First-principles data

GeO8SiSn2 in I-4; MACE-MPA-0 (machine-learned potential); shear modulus (Hill average) 48.82 GPa; Young's modulus (Hill average) 135.0 GPa; elastic constant C11 358.8 GPa; elastic constant C12 202.7 GPa; elastic constant C13 131.9 GPa; elastic constant C33 196.9 GPa
CdZnSe2 in P3m1; r2SCAN meta-GGA; shear modulus (Hill average) 20.35 GPa; Young's modulus (Hill average) 54.51 GPa; elastic constant C11 81.93 GPa; elastic constant C12 43.75 GPa; elastic constant C13 37.94 GPa
Ni10Si3Zn3 in Amm2; MACE-MPA-0 (machine-learned potential); shear modulus (Hill average) 63.12 GPa; Young's modulus (Hill average) 168.1 GPa
barium aluminum tantalate in Fm-3m, starting from the C2/m structure; DFT (PBEsol); shear modulus (Hill average) 104.6 GPa; Young's modulus (Hill average) 261.9 GPa; elastic constant C11 275.1 GPa; elastic constant C12 126.1 GPa; elastic constant C44 131.4 GPa
INaSiSr2 in P4mm; vdW-DF-C09; shear modulus (Hill average) 7.93 GPa; Young's modulus (Hill average) 20.98 GPa; elastic constant C11 46.01 GPa; elastic constant C12 18.03 GPa; elastic constant C13 4.97 GPa; elastic constant C33 34.92 GPa
WO3 in P4/nmm; DFT (PBE); shear modulus (Hill average) 95.56 GPa; Young's modulus (Hill average) 240.5 GPa; energy relative to the P6/mmm structure -33.43 meV/atom; Poisson's ratio (Hill average) 0.258; longitudinal speed of sound in a polycrystal 6.587 km/s
B1 indium nitride; r2SCAN meta-GGA; shear modulus (Hill average) 111.0 GPa; Young's modulus (Hill average) 278.5 GPa; elastic constant C11 298.9 GPa; elastic constant C12 134.3 GPa; elastic constant C44 135.6 GPa
Al3O6Sc in R3; r2SCAN meta-GGA; shear modulus (Hill average) 127.6 GPa; Young's modulus (Hill average) 322.7 GPa; elastic constant C11 434.8 GPa; elastic constant C12 177.2 GPa; elastic constant C13 116.5 GPa
CGeSn2 in P-4m2; PET-OMat-S (machine-learned potential); shear modulus (Hill average) 30.96 GPa; Young's modulus (Hill average) 80.26 GPa; elastic constant C11 102.9 GPa; elastic constant C12 47.74 GPa; elastic constant C13 49.89 GPa; elastic constant C33 90.62 GPa
BaGa10Sr in P6/mmm; PET-OMAD-S (machine-learned potential); shear modulus (Hill average) 14.83 GPa; Young's modulus (Hill average) 40.37 GPa; elastic constant C11 66.31 GPa; elastic constant C12 33.63 GPa; elastic constant C13 39.65 GPa; elastic constant C33 83.47 GPa
cubic perovskite potassium magnesium fluoride in Pm-3m; SevenNet-0 (machine-learned potential); shear modulus (Hill average) 43.22 GPa; Young's modulus (Hill average) 107.2 GPa; elastic constant C11 124.8 GPa; elastic constant C12 40.92 GPa; elastic constant C44 44.07 GPa; Poisson's ratio (Hill average) 0.241 [expt.: shear modulus 48.8 GPa, C11 138.5 GPa (298 K, ultrasonic pulse superposition), C12 43.6 GPa, C44 49.83 GPa, Poisson's ratio 0.233 (perovskite, single crystal, 293 K, Hill average of single-crystal constants, ultrasonic pulse)]
LiScTe2 in R3m; SevenNet-0 (machine-learned potential); shear modulus (Hill average) 6.27 GPa; Young's modulus (Hill average) 17.02 GPa; elastic constant C11 28.14 GPa; elastic constant C12 16.60 GPa; elastic constant C13 14.08 GPa; elastic constant C33 33.42 GPa
CeCo2Ga2 in I4/mmm; PET-OMat-S (machine-learned potential); shear modulus (Hill average) 32.28 GPa; Young's modulus (Hill average) 87.39 GPa; elastic constant C11 128.2 GPa; elastic constant C12 91.00 GPa; elastic constant C13 80.02 GPa; elastic constant C33 137.7 GPa
MgCu4O5 in P63mc; SevenNet-l3i5 (machine-learned potential) (remark: doubtful: it relaxed to a cell whose proportions differ from the given one's by over 8%); shear modulus (Hill average) 8.97 GPa; Young's modulus (Hill average) 26.22 GPa; elastic constant C11 147.7 GPa; elastic constant C12 140.0 GPa; elastic constant C13 101.5 GPa; elastic constant C33 109.1 GPa
C4Si3W in P3m1; PET-MAD-S 1.6 (machine-learned potential) (remark: doubtful: the cell is unstable against strain in DFT); shear modulus (Hill average) 134.3 GPa; Young's modulus (Hill average) 335.5 GPa; elastic constant C11 421.8 GPa; elastic constant C12 125.7 GPa; elastic constant C13 105.3 GPa; elastic constant C33 495.2 GPa
GaSb in R-3m; DFT (PBEsol); shear modulus (Hill average) 28.67 GPa; Young's modulus (Hill average) 72.16 GPa; elastic constant C11 90.14 GPa; elastic constant C12 30.42 GPa; elastic constant C13 26.35 GPa; elastic constant C33 102.0 GPa [expt.: GaSb (F-43m): shear modulus 34 GPa (polycrystal, 298 K); GaSb (zincblende, F-43m): Young's modulus 88 GPa (isotropic polycrystal average)]
In2SeTe in R3m; PET-OMAD-S+D3(BJ) (machine-learned potential); shear modulus (Hill average) 15.58 GPa; Young's modulus (Hill average) 40.32 GPa; elastic constant C11 61.28 GPa; elastic constant C12 23.08 GPa; elastic constant C13 17.86 GPa; elastic constant C33 54.87 GPa
Hg2STe2Zn in P3m1, same cell size and shape as CdHg2STe2; MACE-MPA-0 (machine-learned potential); shear modulus (Hill average) 15.09 GPa; Young's modulus (Hill average) 38.61 GPa; elastic constant C11 48.43 GPa; elastic constant C12 20.87 GPa; elastic constant C13 14.08 GPa; elastic constant C33 68.87 GPa
zinc-blende cadmium selenide; r2SCAN meta-GGA; shear modulus (Hill average) 15.08 GPa; Young's modulus (Hill average) 41.26 GPa; elastic constant C11 63.12 GPa; elastic constant C12 46.45 GPa; elastic constant C44 22.42 GPa [expt.: CdSe (F-43m): Young's modulus 53 GPa (film, on GaSb (211)B substrate, nanoindentation); CdSe (P63mc): shear modulus 15.3 GPa]
HfTa2C3 in I4/mmm; MACE-MPA-0 (machine-learned potential); shear modulus (Hill average) 231.0 GPa; Young's modulus (Hill average) 566.0 GPa; elastic constant C11 645.6 GPa; elastic constant C12 230.8 GPa; elastic constant C13 155.7 GPa; elastic constant C33 714.0 GPa
As2S4Sn in Pnma; PET-MAD-S 1.6 (machine-learned potential); shear modulus (Hill average) 8.27 GPa; Young's modulus (Hill average) 21.17 GPa; Poisson's ratio (Hill average) 0.279; longitudinal speed of sound in a polycrystal 2.620 km/s; transverse speed of sound in a polycrystal 1.450 km/s; elastic Debye temperature 166.9 K
cadmium tin nitride in P-4m2; PBE+D3 (remark: doubtful); shear modulus (Hill average) 46.73 GPa; Young's modulus (Hill average) 123.0 GPa; elastic constant C11 195.4 GPa; elastic constant C12 42.28 GPa; elastic constant C13 89.68 GPa; elastic constant C33 169.7 GPa
Co4Fe9Mn3 in Pmmm; SevenNet-l3i5 (machine-learned potential); shear modulus (Hill average) 62.47 GPa; Young's modulus (Hill average) 167.4 GPa; Poisson's ratio (Hill average) 0.340; longitudinal speed of sound in a polycrystal 5.582 km/s; transverse speed of sound in a polycrystal 2.751 km/s; elastic Debye temperature 409.1 K
Fe2PdRu in Pmmm; PET-OMat-S (machine-learned potential); shear modulus (Hill average) 88.91 GPa; Young's modulus (Hill average) 214.0 GPa; Poisson's ratio (Hill average) 0.203; longitudinal speed of sound in a polycrystal 4.864 km/s; transverse speed of sound in a polycrystal 2.968 km/s; elastic Debye temperature 413.7 K
As6Ga7P in R3; GFN1-xTB (tight binding); shear modulus (Hill average) 29.09 GPa; Young's modulus (Hill average) 74.66 GPa; elastic constant C11 100.6 GPa; elastic constant C12 38.64 GPa; elastic constant C13 33.42 GPa; elastic constant C33 105.0 GPa
AgBaIn2Ir in I4mm; PET-MAD-S 1.6 (machine-learned potential); shear modulus (Hill average) 21.17 GPa; Young's modulus (Hill average) 56.82 GPa; elastic constant C11 84.95 GPa; elastic constant C12 33.16 GPa; elastic constant C13 55.11 GPa; elastic constant C33 91.87 GPa
SnSiO4 in C2221; MACE-MPA-0 (machine-learned potential); shear modulus (Hill average) 19.84 GPa; Young's modulus (Hill average) 44.29 GPa
Co5Cu3 in P-6m2; PET-OMat-S (machine-learned potential); shear modulus (Hill average) 72.75 GPa; Young's modulus (Hill average) 190.6 GPa; elastic constant C11 281.8 GPa; elastic constant C12 134.1 GPa; elastic constant C13 91.22 GPa; elastic constant C33 306.5 GPa
Cu2InLuO4 in P-3m1; DFT (PBE); shear modulus (Hill average) 36.79 GPa; Young's modulus (Hill average) 100.2 GPa; elastic constant C11 171.4 GPa; elastic constant C12 64.42 GPa; elastic constant C13 90.84 GPa
AsIn4NP2 in R3m; SevenNet-l3i5 (machine-learned potential); shear modulus (Hill average) 27.53 GPa; Young's modulus (Hill average) 71.75 GPa; elastic constant C11 95.97 GPa; elastic constant C12 42.82 GPa; elastic constant C13 37.43 GPa; elastic constant C33 120.9 GPa
LaPd2Si in R-3m; PET-OMat-S (machine-learned potential); shear modulus (Hill average) 20.08 GPa; Young's modulus (Hill average) 56.20 GPa; elastic constant C11 145.4 GPa; elastic constant C12 86.31 GPa; elastic constant C13 69.93 GPa; elastic constant C33 111.5 GPa
OSeZr in P4/nmm; r2SCAN meta-GGA; shear modulus (Hill average) 80.37 GPa; Young's modulus (Hill average) 204.8 GPa; elastic constant C11 263.6 GPa; elastic constant C12 133.2 GPa; elastic constant C13 103.9 GPa